Task: estimate the DFT-HSE06 result for VPt3 (I4/mmm) (on the lattice of VAg3).
Answer: net magnetic moment μ 0.34 μB/atom
In the lab, unstrained VPt3 (I4/mmm) shows a saturation moment per atom of 0.025 μB (4.2 K, high-field magnetization to 150 kOe).

Task: estimate the DFT-PBEsol result for RaFe₂Bi₂ (#139) (on the lattice of RaMn2Bi2).
Answer: net magnetic moment μ 1.11 μB/atom

Task: estimate the DFT-PBEsol result for Cs₂KMoF₆ (#225).
Answer: net magnetic moment μ 0.30 μB/atom

Q: What does PBEsol+SOC give for UCo2Ge2 (I4/mmm) (+1.6% biaxial strain in the (001) plane) (remark: doubtful: the cells may be in different spin or electronic states, so their differences needn't come from the stated change)?
A: The net magnetic moment μ is 0.48 μB/atom.

Task: estimate the AM05 result for NbCo2 (P63/mmc) (-1.5% uniaxial strain along [0001]).
Answer: net magnetic moment μ 0.28 μB/atom

Task: estimate the DFT-PBEsol result for paramelaconite (Cu₄O₃) (-2.4% biaxial strain in the (110) plane).
Answer: net magnetic moment μ 0.12 μB/atom

Task: estimate the DFT-r2SCAN result for NbRu₂Al₆ (#69).
Answer: net magnetic moment μ 0.28 μB/atom

Task: estimate the DFT-PBEsol result for Cs₂MoBr₅I (#107) (-2.25% biaxial strain in the (001) plane, other dimensions held).
Answer: net magnetic moment μ 0.22 μB/atom

Q: What does LDA+U give for C₄MnNTe₅ (#15)?
A: The net magnetic moment μ is 0.16 μB/atom.

Task: estimate the DFT (LDA) result for Ag₂Cr₃TaS₈ (#166) (spins up-up-down).
Answer: net magnetic moment μ 0.21 μB/atom

Task: estimate the MS0 result for Mn₂Ni₄SiGe (#123).
Answer: net magnetic moment μ 1.22 μB/atom

Task: estimate the GAM result for VCdBr₄ (#12) (spins parallel).
Answer: net magnetic moment μ 0.50 μB/atom

Task: estimate the WC result for CsTiSe2 (C2/c).
Answer: net magnetic moment μ 0.25 μB/atom

Task: estimate the DFT-r2SCAN result for AlB2-type plutonium diboride (+3% uniaxial strain along [0001]) (remark: not the ground state).
Answer: net magnetic moment μ 1.48 μB/atom

Q: What does BEEF-vdW give for CsMnOsO₆ (#162)?
A: The net magnetic moment μ is 0.22 μB/atom.

Task: estimate the DFT-PBEsol result for CuGa₄MnSe₈ (#160).
Answer: net magnetic moment μ 0.25 μB/atom